Calculated properties

Compound	Symmetry	Functional	Resistivity ρ at 300 K [μΩ-cm]	observed
LaPdSn	P-62m	r2SCAN meta-GGA	47	-
LaNi2Si2	I4/mmm	r2SCAN meta-GGA	27	-
L12-ordered CrPt₃	-	DFT (PBEsol)	29	-
ScCu₄Si₂	P4₂/mnm, #136	r2SCAN meta-GGA	25	-
Ge₅Te₆	R3̄m, #166	r2SCAN meta-GGA	110	-
maslovite (BiPtTe)	-	PBEsol with spin–orbit coupling	48	-
Hf₂Au	I4/mmm, #139	r2SCAN meta-GGA	21	-
WMo	Fd-3m	PBEsol with spin–orbit coupling	7	-
SrPdIn2	Cmcm	r2SCAN meta-GGA	21	-
Sc₃NiPt₂In₃	P6̄2m, #189	PBEsol with spin–orbit coupling	46	-
TiW	Amm2, #38	r2SCAN meta-GGA	28	-
LiNiH₃	Pm3̄m, #221	r2SCAN meta-GGA	4	-
BaCuIn3	I4mm	r2SCAN meta-GGA	15	-
UBi	R3̄m, #166	DFT (PBEsol)	34	-
NdIrGe	Pnma	r2SCAN meta-GGA	56	-
Pd3S8	R-3	r2SCAN meta-GGA	42	-
ErCoSi₂	Cmcm, #63	r2SCAN meta-GGA	22	-
CaCoIrSi₂	I4̄m2, #119	r2SCAN meta-GGA	12	-
NbFeP	Pnma, #62	r2SCAN meta-GGA	48	-
Sr₃ZnIn	Cmcm, #63	r2SCAN meta-GGA	71	-
La₂ZrPd₉	P4/mmm, #123	r2SCAN meta-GGA	10	-
SrY2Se3	P-3m1	r2SCAN meta-GGA	74	-
Hf₂Si	I4/mcm, #140	r2SCAN meta-GGA	23	-
CoPtO₂	R3̄m, #166	r2SCAN meta-GGA	4	resistivity = 1.8 μΩ cm (delafossite 3R, single crystal, in the basal plane, 295 K, electrical transport)